According to PBEsol, trigonal NiZnPb2 (P-3m1) has a lowest zone-center optical phonon frequency (negative if imaginary) of 85.23 cm^-1.
At the r2SCAN level, cubic LaCo7O12 (Im-3) shows a theoretical lowest unoccupied minus highest occupied band energy on the Brillouin-zone sampling grid (can exceed the band gap, 0 if smaller than 0.1 eV) of 0.58 eV.
According to HSE06@PBE, hexagonal MgCd2S3 (P6_3mc) (biaxially strained by -2% in the (10-10) plane) has a theoretical band gap of 2.56 eV.
Measurements on unstrained AuCu3 (Pm-3m) find a volume of 13.08 Å³/atom (diffraction). At the EAM (force field) level, auricupride (AuCu3) (biaxially strained by +1.6% in the (001) plane) shows a volume of 13.1 Å³ per atom.
According to PBEsol+SOC, rock-salt indium nitride (Fm-3m) (remark: doubtful) has a Fermi-level density of states of 0.007 states/eV per atom.
According to optB88-vdW, trigonal GaBN2 (P3m1) has a theoretical Eg^dir of 3.117 eV.
According to r2SCAN, HfTiN2O (Cm) has a directional harmonic mean hole mass ⟨1/mh*⟩⁻¹ of 0.819 m0.
According to PBE+D3(BJ), monoclinic BiTaTe4 (P2/m) has an a-axis length of 6.210 Å, a b of 3.915 Å, a lattice parameter c of 7.481 Å, a mass per unit volume of 8.230 g/cc, an average nearest-neighbor distance ⟨dNN⟩ of 2.843 Å and a lattice angle β of the conventional cell of 92.92 deg.
At the MACE-MPA-0 (machine-learned potential) level, tetragonal NbNiAl2 (I4/mmm) (remark: doubtful: it relaxed to a cell whose proportions differ from the given one's by over 8%) shows a ΔHf of -0.17 eV/atom.
At the PBEsol level, orthorhombic VNbO4 (Cmmm) (under uniaxial strain of +2.4% in the [100] direction, other dimensions fixed) shows a theoretical band gap of 0.00 eV.
According to PBE, orthorhombic Fe3Ag3Ga2 (Pmmm) (+2.25% [010]/[001] shear strain) has an average nearest-neighbor distance ⟨dNN⟩ of 2.654 Å, a shortest Ga–neighbor distance in the first coordination shell of 2.588 Å and a longest Ga–X distance (X = first-shell neighbor) of 2.951 Å.
According to SevenNet-l3i5 (machine-learned potential), Pb2HfNbO6 (R3m) (remark: without LO-TO splitting) has a top zone-centre optical mode of 711 cm^-1.
According to PBEsol+D3(BJ), trigonal In2SSe2 (P-3m1) (biaxially strained by +1% in the (0001) plane) (remark: doubtful: the gap is so narrow that the bands may be crossed or inverted) has a theoretical Eg^dir of 0.664 eV.
At the PBE+D3(BJ) level, trigonal TiSnS4 (P-3m1) (biaxially strained by +1.6% in the (0001) plane) shows an a-axis length of 3.587 Å, a lattice parameter c of 11.23 Å, a mass per unit volume of 3.911 g/cc, an average nearest-neighbor distance ⟨dNN⟩ of 2.512 Å, a shortest Ti–neighbor distance in the first coordination shell of 2.463 Å and a longest Ti–X distance (X = first-shell neighbor) of 2.463 Å.
When Th2BiN2 (I4/mmm) is measured, the volume is 22.62 Å³/atom (diffraction). According to optB86b-vdW, tetragonal Th2BiN2 (I4/mmm) has a volume of 23.0 Å³ per atom.
According to LDA, trigonal InGaNAs (P3m1) has a ΔHf of 0.08 eV/atom.
At the rev-vdW-DF2 level, SnPbSTe (Pmn21) (-3% biaxial strain in the (010) plane) shows an energy relative to the unstrained structure of 11.81 meV per atom and an average in-plane normal stress (+ tensile, − compressive) of -1.631 GPa.
At the HSE06 level, LiLa2FeO6 (R-3) (-2.4% biaxial strain in the (0001) plane) shows a maximum local spin moment of 2.553 μ_B.
At the r2SCAN+rVV10 level, orthorhombic ZrTi2Si2Ge (Cmmm) (at 15 GPa) shows a volume of 14.5 Å³ per atom.
At the LDA level, orthorhombic Sc2AlN3 (Immm) shows a theoretical Eg^dir of 1.479 eV.
At the SevenNet-l3i5 (machine-learned potential) level, tetragonal BaPb2Sn3O9 (P4/mmm) (+1.5% uniaxial strain parallel to [110]) shows an energy relative to the unstrained structure of 2.018 meV per atom and a tension-positive uniaxial stress of 3.012 GPa.
At the EAM (force field) level, orthorhombic MgAgCu (Imma) (remark: without LO-TO splitting) shows a top zone-centre optical mode of 254 cm^-1.
According to PBE, orthorhombic Cs2PbS3 (Cmcm) (remark: doubtful: it includes the strain energy of another functional's geometry) has a ΔHf of -0.89 eV/atom.
According to HSE06@PBE, monoclinic TaNbO5 (Pm) has a theoretical band gap of 3.64 eV.
At the PET-MAD-S 1.6+D3(BJ) (machine-learned potential) level, tetragonal ordered ZnSe0.5Te0.5 (P-4m2) (remark: without LO-TO splitting) shows a top zone-centre optical mode of 202 cm^-1.
According to r2SCAN, Na9Pb4 (Cmcm) has a volume of 29.2 Å³ per atom.
According to LDA, fluorite-type tin dioxide (remark: doubtful) has an average DOS within approximately ±0.2 eV of the Fermi level of 0.010 states/eV per atom.
According to HSE06@PBE, nitratine (NaNO3) (R-3c) has a theoretical band gap of 5.36 eV.
According to r2SCAN, tetragonal ordered Ba0.5Sr0.5NbO3 (P4/mmm) (biaxially strained by -2.25% in the (001) plane) (remark: doubtful: it includes the strain energy of another functional's geometry) has an energy relative to the unstrained structure of 26.61 meV per atom.
At the PET-OMat-S (machine-learned potential) level, monoclinic ordered TiNiGe0.5Si0.5 (P2_1/m) (biaxially strained by +0.5% in the (010) plane) shows a volume of 13.6 Å³ per atom.
According to PBE, orthorhombic MnZnTiO4 (Imma) (under uniaxial strain of +1.5% in the [001] direction, other dimensions fixed) has a magnetic moment of 0.70 Bohr magnetons per atom.
According to optB88-vdW, tetragonal Li2ZnSnS4 (I-4) has a directional harmonic mean hole mass ⟨1/mh*⟩⁻¹ of 0.603 m0.